Computed values

| Formula | Space group | expt. | Theory | Superconducting temperature by anisotropic Eliashberg theory in r2SCAN [K] |
|---|---|---|---|---|
| PdAu3Sb4 | P-3m1 | - | anisotropic Eliashberg theory in r²SCAN | 1.2 |
| In1 Nb3 Ti1 Zr1 | #99 | - | anisotropic Eliashberg theory in r²SCAN | 10.9 |
| Cr3Si-type Nb3Os | - | superconducting temperature = 1.05 K | anisotropic Eliashberg theory in r²SCAN | 1.8 |
| H2 N6 Zr7 | #166 | - | anisotropic Eliashberg theory in r²SCAN | 8.4 |